MACE-MPA-0 (machine-learned potential) predicts that V2MoRu (space group Fm-3m) (remark: without LO-TO splitting) has a highest zone-center phonon frequency of 252 cm-1.
DFT (LDA) gives Sc2GaN3 (space group #71) (remark: without LO-TO splitting) a highest zone-center phonon frequency of 611 cm-1.
DFT-PBE predicts that ordered Ga0.75Al0.25N (space group #8) (remark: without LO-TO splitting) has a highest zone-center phonon frequency of 676 cm-1.
PET-OMat-S (machine-learned potential) predicts that As3Fe2AlO9 (space group #65) (remark: doubtful: it relaxed to a cell whose proportions differ from the given one's by over 8%; without LO-TO splitting) has a highest zone-center phonon frequency of 895 cm-1.
As measured, CuO (monoclinic tenorite, C2/c) has a highest zone-centre phonon of 633.5 cm⁻¹ (powder, in situ Raman). DFT-PBE predicts that CuO (space group #131) (remark: without LO-TO splitting) has a highest zone-center phonon frequency of 521 cm-1.
DFT-PBEsol gives CdZnTe2 (space group P3m1) (+1.5% uniaxial strain along [11-20]) (remark: without LO-TO splitting) a highest zone-center phonon frequency of 175 cm-1.
DFT-PBE gives CsCl-type NiAl (uniaxial strain ε = -2% along [111]) (remark: without LO-TO splitting) a highest zone-center phonon frequency of 320 cm-1.
PET-OMat-S (machine-learned potential) gives ordered Ta0.25Nb0.75C (space group #12) (remark: without LO-TO splitting) a highest zone-center phonon frequency of 641 cm-1.
SevenNet-0 (machine-learned potential) gives Co3RuSiGe (space group #6) (remark: without LO-TO splitting) a highest zone-center phonon frequency of 396 cm-1.
GFN1-xTB (tight binding) predicts that HfTi5C3N3 (space group #6) (remark: without LO-TO splitting) has a highest zone-center phonon frequency of 616 cm-1.
DFT-PBE predicts that NaMgSb (space group #129) ((001) biaxial strain, ε = -2.4%) (remark: without LO-TO splitting) has a highest zone-center phonon frequency of 284 cm-1.
In the lab, NaNO3 (R-3c) shows a highest zone-centre phonon of 1384 cm⁻¹ (powder, film, micro-Raman). PET-MAD-S 1.6 (machine-learned potential) gives nitratine (NaNO3) (space group R-3c) (remark: without LO-TO splitting) a highest zone-center phonon frequency of 1367 cm-1.
DFT-PBEsol gives Sc2InGaO6 (space group #146) (uniaxial strain ε = +1.5% along [1-100]) (remark: without LO-TO splitting) a highest zone-center phonon frequency of 629 cm-1.
Measurements on ZnO (P63mc) find a highest zone-centre phonon of 551.7 cm⁻¹ (single crystal, 10 K, inelastic neutron scattering). rigid-ion Morse (force field) predicts that rock-salt ZnO (space group #225) (remark: without LO-TO splitting) has a highest zone-center phonon frequency of 332 cm-1.
PET-MAD-S 1.6 (machine-learned potential) gives ScV2N2I (space group #187) (remark: without LO-TO splitting) a highest zone-center phonon frequency of 467 cm-1.
r²SCAN+rVV10 predicts that cubic perovskite CsCaCl3 (space group #221) ((110) biaxial strain, ε = -3%) (remark: without LO-TO splitting) has a highest zone-center phonon frequency of 344 cm-1.
Experimentally, Cu2O (Pn-3m) has a highest zone-centre phonon of 605 cm⁻¹ (cuprite, single crystal, infrared reflectance with Kramers-Kronig transformation). DFT-PBEsol gives Cu2O (space group #224) (remark: without LO-TO splitting) a highest zone-center phonon frequency of 654 cm-1.
optB88-vdW gives TiNbMo2 (space group Fm-3m) (remark: without LO-TO splitting) a highest zone-center phonon frequency of 261 cm-1.
MACE-MPA-0 (machine-learned potential) gives Zn3PAs (space group #67) (remark: without LO-TO splitting) a highest zone-center phonon frequency of 292 cm-1.
DFT (LDA) predicts that CsCl-type LaZn (space group Pm-3m) (remark: without LO-TO splitting) has a highest zone-center phonon frequency of 119 cm-1.
DFT (LDA) predicts that Ca2TiSnO6 (space group #87) (remark: without LO-TO splitting) has a highest zone-center phonon frequency of 822 cm-1.
When GaN (F-43m) is measured, the highest zone-centre phonon is 552 cm⁻¹. PET-OMAD-S (machine-learned potential) predicts that rock-salt GaN (remark: without LO-TO splitting) has a highest zone-center phonon frequency of 263 cm-1.
PET-MAD-S 1.6 (machine-learned potential) predicts that RbLiNb2Se6 (space group #155) (remark: without LO-TO splitting) has a highest zone-center phonon frequency of 268 cm-1.
DFT-PBE predicts that ordered Sc0.5Al0.5N (space group #123) ((110) biaxial strain, ε = +2%) (remark: without LO-TO splitting) has a highest zone-center phonon frequency of 577 cm-1.
DFT-PBE gives a two-dimensional structure of GeI2 (remark: without LO-TO splitting) a highest zone-center phonon frequency of 173 cm-1.
MACE-MPA-0 (machine-learned potential) predicts that CrMoN2 (space group Pmm2) (remark: without LO-TO splitting) has a highest zone-center phonon frequency of 536 cm-1.
DFT-PBEsol predicts that AlGa2N3 (space group #36) (uniaxial strain ε = +3.6% along [010]) (remark: without LO-TO splitting) has a highest zone-center phonon frequency of 685 cm-1.
MACE-MPA-0 (machine-learned potential) gives Cr2Se3 (space group R-3) (remark: without LO-TO splitting) a highest zone-center phonon frequency of 236 cm-1.
DFT (LDA) gives HfZrO4 (space group P-4m2) (remark: without LO-TO splitting) a highest zone-center phonon frequency of 666 cm-1.
DFT-PBE gives Mg2HgSeTe2 (space group #119) (remark: without LO-TO splitting) a highest zone-center phonon frequency of 285 cm-1.
DFT-r2SCAN predicts that hcp Cu (uniaxial strain ε = +3% along [11-20]) (remark: without LO-TO splitting) has a highest zone-center phonon frequency of 257 cm-1.
Measurements on unstrained Si (diamond cubic, Fd-3m) find a highest zone-centre phonon of 520 cm⁻¹ (single crystal, micro-Raman). DFT-r2SCAN predicts that β-tin Si (space group #141) (uniaxial strain ε = -2.4% along [110]) (remark: without LO-TO splitting) has a highest zone-center phonon frequency of 348 cm-1.